DFT results

crystal & space group & system & lab value & method & remark & result \\
\hline
monoclinic GaAl2BAs4 & Pm & germanium incorporated on the boron sublattice, 1/4 substitution & - & DFT-PBE & - & cell parameter a 6.442 Å; b-axis length 3.956 Å; unit-cell parameter c 6.817 Å; mean dopant–neighbour distance over the 4 closest atoms 2.581 Å; per-atom volume change ΔV/V_0 3.425 % \\
TaMn2 Laves phase & - & magnesium incorporated on the manganese sublattice (site 1 of 2), 1/24 substitution & - & DFT-PBEsol & - & cell parameter a 4.760 Å; unit-cell parameter c 7.858 Å; mean dopant–neighbour distance over the 6 closest atoms 2.497 Å; per-atom volume change ΔV/V_0 1.414 % \\
tetragonal LaNi2SnSi & I4mm & (100) surface plane, 4.3-Å-thick slab & - & DFT-PBE & - & D(E) averaged from about 0.2 eV below to about 0.2 eV above E_F 0.682 states/eV per atom \\
AlAs & - & - & band gap 2.16 eV & PBE0 & - & calculated E_gap 3.00 eV \\
GeSnO4 & P21/c & neutral Li interstitial, 36-atom cell & - & DFT-r2SCAN & - & calculated largest E_g near the Fermi energy 1.526 eV; calculated occupied-unoccupied gap 0.000 eV \\
orthorhombic Fe3PtPdNi & Amm2 & (010) surface plane, 5.5-Å-thick slab & - & DFT-PBEsol & - & average nearest-neighbor distance 2.496 Å; extent of the slab's atomic coordinates along the surface normal 3.824 Å; smallest interatomic separation 2.445 Å \\
SnPtSSe3 & P3m1 & neutral Sn-on-Pt antisite, 24-atom cell, from the pure elements & - & PET-OMat-S (machine-learned potential) & doubtful: it includes the strain energy of another functional's geometry & formation enthalpy 0.52 eV \\
NiSi & - & (010) film, about 10 Å thick, with Pt for the outermost Ni & - & DFT-PBEsol & - & D(E) averaged from about 0.2 eV below to about 0.2 eV above E_F 0.286 states/eV per atom \\
chalcopyrite LiGaTe2 & I-42d & - & band gap 2.31 eV (chalcopyrite) & DFT-HSE06 & - & calculated E_gap 2.52 eV \\
monoclinic Ni3Sn4 & C2/m & (110) surface plane, 7.8-Å-thick slab & - & DFT-PBE & - & specific surface energy 1.01 J m⁻² \\
Hf2ZrCN2 & P3m1 & Bi substituting for Hf (next to 3 C and 3 N), 1 in 8 & - & r²SCAN+SOC & - & D(E) averaged from about 0.4 eV below to about 0.4 eV above E_F 0.248 states/eV per atom \\
monoclinic Ti4CN3 & C2/m & - & - & DFT-PBEsol & - & cell parameter a 9.919 Å; b-axis length 2.987 Å; unit-cell parameter c 5.173 Å; crystal density 5.400 g/cc; average nearest-neighbor distance 2.105 Å; conventional unit-cell parameter β 100.0 ° \\
TiNbCN & P4/mmm & (110) surface, 6.5 Å film & - & DFT-PBEsol & - & specific surface energy 1.57 J m⁻² \\
tetragonal Ca2ZnN2 & I4/mmm & - & formation enthalpy -379 kJ/mol, or -0.785 eV/atom (298 K, calorimetry) & PBE+D3(BJ) & doubtful: it includes the strain energy of another functional's geometry & heat of formation -0.84 eV per atom \\
orthorhombic OsS2 & Pnnm & (100) surface plane, 9.0-Å-thick slab & - & DFT-PBE & - & vacuum work function 4.85 eV \\
Li2AgCd & - & thin (110)-oriented layer, with a thickness of about 9 Å & - & vdW-DF-C09 & - & vacuum work function 3.42 eV \\
CdBe4S3Se2 & R3m & neutral Se-on-S antisite (site 1 of 3), 40-atom cell, from the pure elements & - & DFT-PBEsol & - & formation enthalpy 0.48 eV \\
InGa5Te5Se & - & sheet & - & DFT-HSE06 & - & calculated E_gap 2.01 eV \\
InN & - & neutral nitrogen vacancy, 36-site supercell & - & DFT-r2SCAN & - & average outward displacement of the defect's nearest neighbors -0.046 Å; largest atomic shift in the host crystal 0.051 Å \\
monoclinic AgCuSnSe3 & Cm & (010) surface plane, 8.3-Å-thick slab & - & DFT-PBEsol & - & IP 5.16 eV \\
Al & - & (111) surface plane, 6.9-Å-thick slab & - & DFT-r2SCAN & - & average nearest-neighbor distance 2.810 Å; extent of the slab's atomic coordinates along the surface normal 4.576 Å; smallest interatomic separation 2.810 Å \\
B2 IrAl & Pm-3m & silicon incorporated on the aluminum sublattice, 1/16 substitution & - & DFT-PBEsol & doubtful & D(E) averaged from about 0.4 eV below to about 0.4 eV above E_F 0.343 states/eV per atom \\
orthorhombic PtNi5 & Cmmm & (100) surface plane, 7.2-Å-thick slab & - & DFT-PBE & - & D(E) averaged from about 0.2 eV below to about 0.2 eV above E_F 1.724 states/eV per atom; degree of spin polarisation around E_F -79.65 %; largest atomic spin magnetic moment 0.751 μB \\
rhombohedral Rb2Sn2O3 & R-3m & - & a = 6.086, c = 15.101 Å (diffraction) & DFT-PBE & - & cell parameter a 6.242 Å; unit-cell parameter c 15.36 Å \\